Formula, Symmetry, System, Theory, Remark, Result, experiment
Pb₄S₂SeTe, No. 160, ε_biax = -3% in the (0001) plane, GGA-PBE, -, unit cell dimension a 4.249 angstrom; unit cell dimension c 44.28 angstrom; mass density 7.911 g cm⁻³; nearest-neighbor distance averaged over all atoms 3.034 angstrom; min. Pb–1NN distance 2.985 angstrom; longest Pb bond length in the first coordination shell 3.227 angstrom, -
Pt₄GeSi₃, No. 26, -, rSCAN, "doubtful: the average over energy may be far from the value at the Fermi level itself, and can even change the other way", "near-Fermi-level density of states (DOS, window half-width ≈ 0.4 eV) 0.238 states/eV per atom", -
InGaSbBi, No. 160, -, GGA-PBEsol, doubtful, E_f 0.04 eV per atom, -
Sn2GeSiN4, Cm, -, PET-OMat-S (machine-learned potential), -, E_f -0.22 eV per atom, -
TaVS₅, No. 107, -, GGA-PBE, -, "near-Fermi-level density of states (DOS, window half-width ≈ 0.2 eV) 0.606 states/eV per atom", -
ZrCuPb, No. 194, -, PET-OMat-S (machine-learned potential), -, average volume per atom 19.8 A^3/atom, -
Li₃FeN₂, No. 72, +2.4% strain applied along the [010] axis, PET-OMat-S (machine-learned potential), -, E_strain 3.350 meV per atom; uniaxial normal stress (compression negative) 4.875 GPa, -
CoIrAl₂, No. 123, -, GGA-PBE, -, E_f -0.78 eV per atom, -
CoNiAl₂, No. 123, ε_biax = +1.2% in the (100) plane, GGA-PBEsol, -, "near-Fermi-level density of states (DOS, window half-width ≈ 0.2 eV) 0.548 states/eV per atom; mean Fermi speed 3.945 10⁵ m/s; E_strain 2.160 meV per atom; average in-plane stress (tensile positive) 2.694 GPa", -
alpha-Sn, -, -, GFN1-xTB (tight binding), -, average volume per atom 34.4 A^3/atom, volume = 34.19 Å³/atom (diffraction)
Cs₃K₂Cl₅, No. 123, -, GGA-PBE, -, average volume per atom 33.6 A^3/atom, -
TiSiC2, P63mc, "+3% biaxial strain in the (0001) plane, other dimensions held", GGA-PBEsol, -, electron effective mass m* 0.42 m0, -
Lu₃Mn₆Sb₂, No. 229, -, GGA-PBE, -, total magnetic moment per atom 1.58 μ_B/atom, -
PtCoGeSi, No. 11, -, AM05, -, E_f -0.56 eV per atom, -
HBr, No. 107, -, r2SCAN+D3(BJ), doubtful, average volume per atom 23.6 A^3/atom, HBr (Cmc21): volume = 23.36 Å³/atom (diffraction)
RuAs2, Pnnm, on the lattice of RuP2, r²SCAN, without LO-TO splitting, highest phonon wavenumber at q = 0 (without LO–TO splitting) 385 cm-1, -
Ta3Nb3V2N8, P3m1, -, MACE-MPA-0 (machine-learned potential), -, average volume per atom 10.5 A^3/atom, -
SiGe, No. 160, -, PET-OMat-S (machine-learned potential), -, average volume per atom 22.0 A^3/atom, -
FeCoPtNi, No. 47, "+2% biaxial strain in (001), no Poisson relaxation", GGA-PBE, -, total magnetic moment per atom 1.41 μ_B/atom, "unstrained Fe0.25Co0.25Ni0.25Pt0.25 (alloy, Fm-3m): saturation moment per atom = 1.464 μB (magnetization isotherm at 50 K)"
SrPbTi₂O₆, No. 25, -, r²SCAN, -, E_f -3.00 eV per atom, -
A15 Cr₃Ir, -, -1.6% strain applied along the [110] axis, r²SCAN, -, mass density 11.90 g cm⁻³; nearest-neighbor distance averaged over all atoms 2.358 angstrom; min. Cr–1NN distance 2.286 angstrom; longest Cr bond length in the first coordination shell 2.842 angstrom; average transverse strain 0.560 %, -
Ga₂PAs, No. 156, P3m1 atomic arrangement with 17% mixed pairs, PET-MAD-S 1.6 (machine-learned potential), -, E_f -0.47 eV per atom, -
B2 TiPd, No. 221, -, GGA-PBE, -, "near-Fermi-level density of states (DOS, window half-width ≈ 0.2 eV) 1.558 states/eV per atom; mean Fermi speed 3.549 10⁵ m/s", -
AuSbPBr, P3m1, at 0.5 GPa, PBE+D3(BJ), doubtful, min. Au–1NN distance 2.209 angstrom, -
TiNb₂N₃, No. 139, +2% strain applied along the [110] axis, GGA-PBE, -, average transverse strain -0.309 %, -
WMoSe₄, No. 164, -, PBE+D3(BJ), -, unit cell dimension a 3.279 angstrom; unit cell dimension c 25.51 angstrom; mass density 8.325 g cm⁻³; nearest-neighbor distance averaged over all atoms 2.532 angstrom; min. W–1NN distance 2.536 angstrom; longest W bond length in the first coordination shell 2.536 angstrom, -
orthorhombic Bi₂SiO₅, No. 36, -, PBE+D3, -, calculated minimum vertical band gap 2.658 eV, -
ZnSnN₂, No. 187, +2% strain applied along the [11̄00] axis, GGA-PBEsol, doubtful, "near-Fermi-level density of states (DOS, window half-width ≈ 0.2 eV) 0.110 states/eV per atom", -
Cd₂SeTe, No. 156, -, Stillinger-Weber (force field), without LO-TO splitting, highest phonon wavenumber at q = 0 (without LO–TO splitting) 242 cm-1, -
KTaO₃, No. 62, -, r²SCAN, -, directionally averaged hole effective mass (harmonic mean) 1.740 m0, -
HfSn₃Se₈, No. 164, ε_biax = -2.4% in the (0001) plane, GGA-PBE, -, calculated bandgap 0.16 eV, -
Ruddlesden-Popper Sr₂TiO₄, No. 139, -, GGA-PBEsol, -, lowest zone-centre optic mode frequency (negative when imaginary) 112.8 cm-1, -